crystal, symmetry, case, functional, remark, result, experimental value
Pd2Ni2SiGe3, "Pm, #6", (001)-plane biaxial strain: +3.6%, DFT-PBEsol, -, density of electronic states g(E) within roughly 0.2 eV on either side of the Fermi level 0.298 states/eV per atom; E_strain 19.00 meV atom⁻¹; mean in-plane stress σ∥ (positive = tensile) 5.482 GPa, -
In2GaP3, "Cm, #8", -, LAK, -, average electron effective mass 0.14 m_e, -
Cd2PI, "R3m, #160", under uniaxial strain of +1% in the [1-100] direction, DFT-PBEsol, -, E_strain 0.401 meV atom⁻¹; uniaxial stress (tension positive) 0.487 GPa, -
Cu2Cr3SbO8, "R-3m, #166", -, PBE+U, -, formation enthalpy -1.84 eV per atom, -
CdHgSSe, "R3m, #160", pressurized to 1 GPa, DFT-PBEsol, -, a-axis length 4.210 Å; unit-cell parameter c 20.64 Å; crystallographic density Dx 6.667 g/cc; average nearest-neighbour interatomic distance 2.555 Å; minimum distance from Hg to its nearest neighbors 2.530 Å; distance from Hg to its farthest first-shell neighbor 2.622 Å, -
B2NP, "Pmm2, #25", pressurized to 1.5 GPa, mBJ, -, calculated electronic band gap 1.76 eV, -
LuAgTa4O12, "P-1, #2", -, DFT-PBE, doubtful: it includes the strain energy of another functional's geometry, formation enthalpy -2.74 eV per atom, -
Na2Ta2O3S3, R3, -, DFT (LDA), doubtful: it includes the strain energy of another functional's geometry, formation enthalpy -1.83 eV per atom, -
MgCdZn2O4, "Pm, #6", -, SevenNet-0 (machine-learned potential), -, mean atomic volume 14.1 Å^3/atom, -
B2 CoAl, Pm-3m, at 2.5 GPa, DFT-PBE, -, density of electronic states g(E) within roughly 0.2 eV on either side of the Fermi level 0.387 states/eV per atom, -
Ba2ZrTiO6, "P4/mmm, #123", (110)-plane biaxial strain: +1.5%, PBE0, -, calculated electronic band gap 4.23 eV, "unstrained Ba2ZrTiO6 (alloy, Pm-3m): band gap = 3.3 eV (diffuse reflectance)"
LiNbS3, "R3c, #161", pressurized to 16 GPa, DFT-PBEsol, -, ΔH relative to R-3c -112.3 meV atom⁻¹, -
AgBiSeTe, R3m, "+2.4% biaxial strain in the (11-20) plane, other dimensions held", HSE06@PBE, -, "calculated direct gap Eg,dir 1.557 eV", -
Cs2TiBrI5, "I4mm, #107", -, DFT-r2SCAN, doubtful, average electron effective mass 1.69 m_e, -
AgBiPBr, "Pm, #6", pressurized to 1.5 GPa, DFT-PBE, -, density of electronic states g(E) within roughly 0.2 eV on either side of the Fermi level 0.243 states/eV per atom, -
Au2Na, "Fd-3m, #227", under uniaxial strain of +0.75% in the [110] direction, PET-OMAD-S (machine-learned potential), -, mean atomic volume 19.8 Å^3/atom, unstrained Au2Na (Fd-3m): volume = 20.16 Å³/atom (diffraction)
Hf2ZrWN4, "P2/m, #10", -, PET-OMat-S (machine-learned potential), -, min. optical phonon freq. at Γ (imag. as negative) -111.8 cm⁻¹, -
ordered InSe0.5S0.5, "R3m, #160", under +1.12% shear between [1-100] and [0001], SevenNet-l3i5+D3(BJ) (machine-learned potential), -, min. optical phonon freq. at Γ (imag. as negative) 34.09 cm⁻¹, -
Li3Ag2F5, Immm, +0.8% biaxial strain in the (001) plane, PBEsol+D3(BJ), -, average electron effective mass 0.85 m_e, -
TiNbO4, I41/a, -, LAK, -, density of electronic states g(E) within roughly 0.4 eV on either side of the Fermi level 0.567 states/eV per atom, -
WCrP2Cl2, "P-6m2, #187", pressurized to 0.5 GPa, DFT (LDA), -, density of electronic states g(E) within roughly 0.2 eV on either side of the Fermi level 0.817 states/eV per atom, -
Sb2S3, "R-3m, #166", (0001)-plane biaxial strain: -0.5%, PBE+D3(BJ), -, calculated electronic band gap 0.24 eV, unstrained Sb2S3 (Pnma): band gap = 1.7 eV (0 K)
AlGaO3, "R-3, #148", -, GW (G0W0@PBE), -, calculated electronic band gap 6.35 eV, "AlGaO3 (alloy, R-3c): band gap = 6.45 eV (film, XPS energy-loss onset)"
Zn2CdTe3, "Cmc21, #36", -, DFT-PBE, -, direction-averaged hole mass mh (harmonic mean) 0.195 m_e, -